Calculated properties

Within r2SCAN meta-GGA, Co25Ni4 (space group I-43m) is found to have an electrons per atom (filled shells, Co 3d) of 7.8, a band centre from the Fermi level (filled shells, Co 3d) of -2.95 eV, an electrons per atom (filled shells, Ni 3d) of 8.8 and a band centre from the Fermi level (filled shells, Ni 3d) of -2.10 eV.
Ba2AgGa4Al3 (space group P-4m2) was studied in r2SCAN meta-GGA, where its interband ε2 (3 eV) equals 17 and its interband ε2 (5 eV) equals 5.0.
Within r2SCAN meta-GGA, KNa2BO3 (space group Pmmn) is found to have an electrons per atom (filled shells, K 3p) of 6.0, a band centre from the valence band top (filled shells, K 3p) of -13.06 eV, an electrons per atom (filled shells, B 2p) of 1.1, a band centre from the valence band top (filled shells, B 2p) of -4.04 eV, an electrons per atom (filled shells, O 2p) of 5.1 and a band centre from the valence band top (filled shells, O 2p) of -2.37 eV.
tetragonal YOF was studied in r2SCAN meta-GGA, where its elastic constant (C11) equals 212 GPa, its elastic constant (C12) equals 144 GPa, its elastic constant (C13) equals 64.4 GPa, its elastic constant (C33) equals 257 GPa, its elastic constant (C44) equals 36.3 GPa and its elastic constant (C66) equals 118 GPa.
orthorhombic La2CoO4 (space group Cmce) was studied in r2SCAN+U, where its mean electron mass equals 1.20 electron masses.
Within r2SCAN meta-GGA, Ca3Zn3In (space group C2/m) is found to have a states at the Fermi level per eV per atom of its element (Ca 3d) of 0.65, a states at the Fermi level per eV per atom of its element (Zn 3d) of 0.007, a states at the Fermi level per eV per atom of its element (In 5s) of 0.027 and a states at the Fermi level per eV per atom of its element (In 5p) of 0.59.
TiRuRhAl (space group F-43m) was studied in r2SCAN meta-GGA, where its gap slope with pressure equals 2.9 meV/GPa, its computed gap slope with log volume equals -0.65 eV, its computed least direct gap slope with log volume equals -0.85 eV and its hydrostatic bulk modulus equals 226 GPa.
In experiments on C9H6O2 (P-1), the volume is 10.64 Å³/atom (293 K, diffraction). C9H6O2 (space group P-1) was studied in r2SCAN+rVV10, where its volume equals 10 Å³ per atom.
Within r2SCAN+rVV10, 1T-PdS2 (space group P-3m1) is found to have a states at the Fermi level of 0.27 per eV per atom.
Y2Pd3AuSi4 (space group P-4m2) was studied in r2SCAN meta-GGA, where its states at the Fermi level equals 0.34 per eV per atom.
Tl2Mg(SeO3)2 (space group R-3m) was studied in r2SCAN + spin-orbit coupling, where its valence spin splitting equals 0.00 meV, its valence spin splitting coefficient α equals 0.00 eV Å, its conduction spin splitting equals 0.00 meV and its conduction spin splitting coefficient α equals 0.00 eV Å.
Within r2SCAN meta-GGA, LaMgAu2Ga2 (space group P-3m1) is found to have an electrons per atom (filled shells, Ga 4s) of 1.4, a band centre from the Fermi level (filled shells, Ga 4s) of -6.54 eV, an electrons per atom (filled shells, Ga 4p) of 2.7 and a band centre from the Fermi level (filled shells, Ga 4p) of -2.75 eV.
Na4CaH6 (space group Cmcm) was studied in r2SCAN meta-GGA, where its computed band gap equals 3.5 eV.
Within r2SCAN meta-GGA, YAu4Zn2Al (space group R-3m) is found to have a field gradient Vzz (Y) of 0.83 ×10²¹ V/m², a field gradient's asymmetry (Y) of 0.00, a field gradient Vzz (Zn) of 3.76 ×10²¹ V/m², a field gradient's asymmetry (Zn) of 0.00, a quadrupole coupling size (Zn) of 11.1 MHz and a highest NQR line (Zn) of 3.33 MHz.
Within HSE06 hybrid DFT, C4H14N2O16Se6Zn2 (space group P-1) is found to have a computed band gap of 5.2 eV.
SrBi3O4I3 (space group I4mm) was studied in r2SCAN + spin-orbit coupling, where its r2SCAN gap with the coupling equals 0.00 eV.
Within r2SCAN meta-GGA, Cs3BaMg2F9 (space group P-3m1) is found to have a volume of 17 Å³ per atom.
Within r2SCAN+U+rVV10, BiCuF6 (space group C2/m) is found to have an energy above hull of 75 meV/atom, a density of 6.56 g/cm³ and a formation energy with spin-orbit coupling of -1.964 eV/atom.
RaReO4 (space group I41/a) was studied in r2SCAN meta-GGA, where its mean electron mass equals 5.10 electron masses.
NaAg2OsBr8 (space group P2/m) was studied in r2SCAN+rVV10, where its volume equals 27 Å³ per atom.
Fr2UCl6 (space group P-3m1) was studied in r2SCAN+U, where its magnetisation equals 0.075 T.
HfNb4Mn5 (space group P4/mmm) was studied in r2SCAN meta-GGA, where its unscreened plasma energy of free electrons equals 4.58 eV, its least unscreened plasma energy over polarisations equals 4.20 eV, its lowest plasmon equals 11.26 eV, its sunlight absorbed by an opaque piece equals 41 %, its daylight through a 10 nm film equals 9 % and its width of hyperbolic range equals 0.00 eV.
Within r2SCAN meta-GGA, MgCoGe (space group P4/nmm) is found to have a hydrostatic bulk modulus of 89.3 GPa.
Within r2SCAN meta-GGA, SrIrZnGa2 (space group P4/mmm) is found to have a states at the Fermi level per eV per atom of its element (Sr 4d) of 1.09, a states at the Fermi level per eV per atom of its element (Ir 5d) of 0.70, a states at the Fermi level per eV per atom of its element (Zn 3d) of 0.008, a states at the Fermi level per eV per atom of its element (Ga 4s) of 0.022 and a states at the Fermi level per eV per atom of its element (Ga 4p) of 0.42.